Simulation summary

At the DFT-PBEsol level, orthorhombic Hf₂TiWO₈ (space group Pmmm) (under uniaxial strain of +2.4% in the [100] direction) (remark: doubtful) shows a total magnetic moment per atom of 0.09 μB/atom.
At the revTPSS level, D022 Mn₃Ga (space group I4/mmm) shows a total magnetic moment per atom of 0.42 μB/atom. In experiments on Mn3Ga (I4/mmm), the saturation moment per atom is 0.26 μB (D022).
According to r2SCAN+rVV10, FeRhPtAl (space group Pmmm) (at 4.5 GPa) has a total magnetic moment per atom of 0.98 μB/atom.
At the DFT-HSE06 level, orthorhombic chromium thiobromide (space group Pmmn) shows a total magnetic moment per atom of 1.00 μB/atom. In experiments on it, the saturation moment per atom is 0.9167 μB (orthorhombic layered van der Waals, single crystal, in a saturating field, magnetization).